Computed values

CdCr2Te4 [Fd-3m, No. 227] by DFT (r2SCAN) -> K0 54 GPa
SrCuAl3 [I4mm, No. 107], spin-orbit: if heavy by DFT (r2SCAN) -> r2SCAN electron-phonon resistivity at 300 K in the lowest-resistivity direction, including any SOC correction 10.49 μΩ·cm, resistivity anisotropy ρ_max/ρ_min (r2SCAN, with any spin-orbit correction) 1.12, phonon contribution to the electrical resistivity at 77 K (Ziman formula) 1.40 μΩ·cm, r2SCAN phonon-limited temperature coefficient of resistivity α at 300 K with any correction for spin-orbit coupling 0.379 % per K, τ_Drude (300 K, r2SCAN, SOC-corrected where applicable) 14.1 fs, plasma frequency ωp (r²SCAN, with any spin-orbit correction) 5.65 eV
LiAl3SiAs2 [P3m1], temperature: 300, carriers: holes, doping: 19 by AMSET in r2SCAN with spin-orbit coupling -> AMSET-calculated hole mobility μh at 300 K 230 cm²/(V s), thermoelectric power from AMSET for 10¹⁹ holes/cm³ at 300 K 288 uV/K, (S²σ)_max for hole doping (AMSET, T = 300 K) 29.0 μW/(cm K²)
Zn3MoO4 [P-4m2], temperature: 300 by Boltzmann equation in r2SCAN+U -> average frequency-normalised phonon broadening at 300 K from r2SCAN+U Boltzmann transport calculations 0.88 %, κC/(κP + κC) at T = 300 K (r2SCAN+U phonon BTE) 2.39 %
CaYSe2 [P4/mmm, No. 123], start: r²SCAN by G0W0@r2SCAN -> Z(EF) from r2SCAN-based G0W0 0.68, quasiparticle band narrowing at the Fermi energy (G₀W₀ on top of r²SCAN) -2 %, G0W0 occupied bandwidth (r2SCAN starting point) 1.60 eV
PtIr2TeSe5 [Pnma, No. 62], temperature: 300 by DFT (r2SCAN) -> c-axis lattice thermal conductivity at 300 K from the Boltzmann transport equation with r2SCAN 5.04 W/m-K
MnFe3Ge6 [P-4c2] by DFT (r2SCAN) -> mean atomic volume 14 A^3/atom
GeClF(110) surface [P213, No. 198] by DFT (r2SCAN) -> ionisation energy 6.8 eV
Be2Si5N8 [P-42m, No. 111] by DFT (r2SCAN) -> enthalpy of formation -1.2 eV atom⁻¹
Y2NH2 [P-3m1, No. 164] by r2SCAN+D4 -> enthalpy of formation -1.3 eV atom⁻¹
2H-GaAs by DFT (r2SCAN) -> enthalpy of formation -0.4 eV atom⁻¹ [observed: GaAs (F-43m): formation enthalpy -87.8 kJ/mol, or -0.455 eV per atom (at 298 K, by tin solution calorimetry)]
SnMo6S8 Chevrel phase by DFT (r2SCAN) -> magnetic moment 0.0 μ_B/atom
theta-Ni2Si [P63/mmc, No. 194] by DFT (r2SCAN) -> density ρ 7.56 g cm⁻³, E_hull (compound itself excluded from the hull) 50 meV atom⁻¹, energy of cohesion 5.14 eV atom⁻¹, D(EF) 0.56 per eV per atom [observed: density 7.91 g/cm³ (θ, hexagonal, high-temperature)]
Al5Nb3O12 [P63/mmc, No. 194] by r2SCAN+rVV10 -> computed Kane energy at the minimum direct band gap 2.68 eV
NaMgPdAgBiSb [R3m, No. 160] by r2SCAN+rVV10 -> enthalpy of formation -0.3 eV atom⁻¹
alpha-HfMo2O8 by r2SCAN+rVV10 -> density ρ 4.96 g cm⁻³, E_hull (compound itself excluded from the hull) 22 meV atom⁻¹, energy of cohesion 6.33 eV atom⁻¹
ordered In0.25Al0.75N [Pmn21, No. 31] by HSEsol -> computed energy gap 4.0 eV
Ag2HgSnS4 [I-42m, No. 121] by DFT (r2SCAN) -> density ρ 5.57 g cm⁻³, E_hull (compound itself excluded from the hull) -3 meV atom⁻¹, energy of cohesion 2.96 eV atom⁻¹ [observed: Ag2HgSnS4 (orthorhombic): density 5.774 g/cm³ (calculated from lattice parameters, X-ray)]
Ag5InSn(11-1) surface [C2/c, No. 15] by DFT (r2SCAN) -> surface energy σ 0.7 J/m²
HgTiO3 [R3c] by G0W0@r2SCAN (with r2SCAN's spin-orbit coupling added) -> smallest direct bandgap in single-shot GW (G₀W₀) with spin–orbit effects 2.57 eV, computed G0W0+SOC direct–fundamental gap difference 0.00 eV
MgAlSbTe [Pna21, No. 33] by hybrid DFT (HSE06) -> computed energy gap 2.4 eV
GaAl4P5 [R3m] by hybrid DFT (HSE06) -> computed direct band gap 2.89 eV, computed E_gap with SO coupling 2.55 eV
brenkite (Ca2(CO3)F2) by DFT (r2SCAN) -> enthalpy of formation -3.1 eV atom⁻¹
SrLaAlSiO6 [F-43m], temperature: 300 by Boltzmann equation in r2SCAN -> average lattice thermal conductivity at 300 K from the Boltzmann transport equation with r2SCAN 13.16 W/m-K, r2SCAN phonon thermal conductivity κph in the direction of poorest heat conduction at 300 K 13.2 W/m-K, κph anisotropy ratio (max/min, 300 K, r2SCAN-BTE) 1.00, r2SCAN BTE mode-averaged phonon linewidth normalized by frequency at 300 K 1.70 %, relative coherence contribution to the lattice thermal conductivity at 300 K (BTE, r2SCAN) 6.00 %
Tl2Ti2O7 [P21, No. 4] by DFT (r2SCAN) -> density ρ 7.83 g cm⁻³, E_hull (compound itself excluded from the hull) 84 meV atom⁻¹, energy of cohesion 5.13 eV atom⁻¹
YMoO3 [Pnma, No. 62], gap: HSE06, wavelength: 633, thickness: 200 by r2SCAN+U with independent particles and HSE06's gap -> difference in optical absorption threshold between polarizations 0.07 eV, α(633 nm) 0.00 per μm, theoretical maximum solar cell efficiency for a film 200 nm thick 2.8 %, ε∞ (IPA) 5.12, constringence 16.4
Y3Th6N8 [P-31m] by r2SCAN, quasi-harmonic to first order -> r²SCAN orientation-averaged coefficient of linear thermal expansion at 300 K 8.1 ppm/K, mean αL (r²SCAN, 300–1000 K) 8.8 ppm/K, r2SCAN Grüneisen parameter γ at 300 K 1.62, r2SCAN thermal pressure coefficient at 300 K 3.46 MPa/K
ZnSi2Te [R3m, No. 160], temperature: 300 by Boltzmann equation in r2SCAN+rVV10 -> average lattice thermal conductivity at 300 K (r2SCAN+rVV10) 21.2 W/m-K, smallest principal value of the lattice thermal conductivity tensor at 300 K from the Boltzmann transport equation with r²SCAN 15.24 W/m-K, κph anisotropy ratio (max/min, 300 K, r2SCAN-BTE) 1.59, r2SCAN BTE mode-averaged phonon linewidth normalized by frequency at 300 K 0.58 %, relative coherence contribution to the lattice thermal conductivity at 300 K (BTE, r2SCAN) 0.25 %
ZnHf4Se8 [F-43m, No. 216] by DFT (r2SCAN) -> mean atomic volume 24 A^3/atom
Cu2CdBS3Br [Pmn21, No. 31] by hybrid DFT (HSE06) -> enthalpy of formation -0.5 eV atom⁻¹
ordered LiGa1.5Al0.5AsTe2 [P-4m2, No. 115] by r2SCAN+rVV10 -> density ρ 4.70 g cm⁻³, E_hull (compound itself excluded from the hull) 27 meV atom⁻¹, energy of cohesion 3.32 eV atom⁻¹
Be3As2 [P-1, No. 2] by hybrid DFT (HSE06) -> computed direct band gap 1.58 eV